Simulation summary

| crystal | symmetry | system | method | remark | result | experimental value |
|---|---|---|---|---|---|---|
| kotoite-type nickel orthoborate | - | on the r2SCAN+U structure | DFT-HSE06 | on the structure from r²SCAN+U, of the electrons alone, at long wavelengths | index of refraction (n) 1.90; birefringence 0.0561 | - |
| iron phosphorus trisulfide | C2/m | - | vdW-DF2 | - | volume 21.5 Å³ per atom | volume = 19.57 Å³/atom (diffraction) |
| 1T-vanadium diselenide | - | - | r²SCAN+rVV10 | - | V spin moment 1.23 Bohr magnetons | - |
| marokite (CaMn2O4) | - | - | SCAN | - | formation energy -2.52 eV per atom | - |
| LaCoGe3 | I4mm | - | DFT (LDA) | - | magnetic moment per atom 0.00 μ_B/atom | - |
| sodium iodide | Fm-3m | - | r²SCAN-L | - | formation energy -1.43 eV per atom | formation enthalpy = -288 kJ/mol (298 K) |
| CsCl-type thallium bromide | - | - | r²SCANh | - | highest zone-centre mode frequency (LO/TO splitting included) 110 cm^-1; zone-centre longitudinal optic mode frequency 110 cm^-1 | zone-centre LO phonon = 101 cm⁻¹ (infrared reflectivity oscillator fit) |
| scheelite-type SrMoO4 | I41/a | - | DFT-HSE06 | the highest polar mode's | TO phonon wavenumber at the Brillouin zone centre 827 cm^-1 | - |
| rocksalt hafnium carbide | Fm-3m | - | rVV10 | - | formation energy -0.86 eV per atom | formation enthalpy = -1.134 eV/atom |
| antimony selenoiodide | Pnma | - | revPBE | it relaxed far from the starting structure | calculated E_gap 1.70 eV | band gap = 1.66 eV (indirect) |
| MnAl2O4 spinel | Fd-3m | - | MS2 | - | formation energy -2.72 eV per atom | formation enthalpy = -501.4 kcal/mol (spinel, 298 K) |
| manganese niobium oxide (Mn4Nb2O9) | P-3c1 | - | HSEsol | of the electrons alone, at long wavelengths | index of refraction (n) 2.17; birefringence 0.0800 | - |
| cesium dihydrogen phosphate | P21/m | - | BLYP | - | calculated E_gap 4.90 eV | - |
| beta-triniobium octabromide | - | - | PBE0 | - | formation energy -1.12 eV per atom | - |
| Y-Cu compound YCu2 | Imma | - | r²SCAN+D4 | - | orientation-averaged shear modulus G 19.2 GPa; polycrystalline Young's modulus E 53.8 GPa; isotropic transverse contraction ratio 0.401; C11 140 GPa; C12 67.3 GPa; C13 98.1 GPa | - |
| Na2WO4 | Fd-3m | - | DFT-r2SCAN | - | high-frequency dielectric constant 2.72 | - |
| cubic perovskite thallium manganese chloride | - | - | DFT-PBE | - | C33 55.3 GPa; C44 15.8 GPa; C66 15.8 GPa | - |
| lithium hydroxide | P4/nmm | - | BEEF-vdW | - | a-axis lattice constant 3.586 angstrom; lattice parameter c 4.717 angstrom | a = 3.557, c = 4.349 Å (tetragonal) |
| δ3-molybdenum mononitride | - | - | revPBE | - | magnetic moment per atom 0.00 μ_B/atom | - |
| Y-Ag compound YAg2 | I4/mmm | - | DFT-r2SCAN | - | a-axis lattice constant 3.716 angstrom; lattice parameter c 9.228 angstrom | a = 3.701, c = 9.201 Å (MoSi2 type) |
| LuAu2 | I4/mmm | - | optB88-vdW | - | volume 20.2 Å³ per atom | - |
| huebnerite manganese tungstate | - | - | r²SCAN+D3 | D3 may have made this false | calculated lowest direct bandgap 1.90 eV | - |
| AlOCl | Pmmn | - | HSE06+D3 | - | calculated lowest direct bandgap 7.74 eV | - |
| L12 ScPt3 | Pm-3m | - | r²SCAN+D4 | - | a-axis lattice constant 3.966 angstrom | a = 3.958 Å (diffraction) |
| alpha-manganese sulfate | - | - | BLYP | - | volume 13.1 Å³ per atom | volume = 12.09 Å³/atom (diffraction) |
| α-iron tetraphosphide | - | on the r2SCAN structure | r²SCANh | - | calculated E_gap 1.98 eV | band gap = 0.32 eV (monoclinic, 300 K, thermal gap, twice the resistivity activation energy, resistivity vs temperature) |
| CsCl-type zirconium cobalt | - | - | rev-vdW-DF2 | - | Zr spin moment 0.00 Bohr magnetons; Co spin moment 0.58 Bohr magnetons | - |
| KAg2SbS4 | I-42m | - | AM05 | - | calculated E_gap 0.55 eV | - |
| indium(III) telluride | Imm2 | - | PBE+D3 | - | a-axis lattice constant 4.367 angstrom; lattice constant b 13.098 angstrom; lattice parameter c 6.161 angstrom | - |
| chalcopyrite CuInSe2 | I-42d | - | HSEsol | - | T_D 239 K | Debye temperature = 222 K |
| alpha-quartz-type gallium arsenate | - | - | RPBE | - | bulk elastic modulus 34 GPa | - |
| Cs2CdGe3Se8 | P212121 | - | r²SCANh | - | formation energy -0.78 eV per atom | - |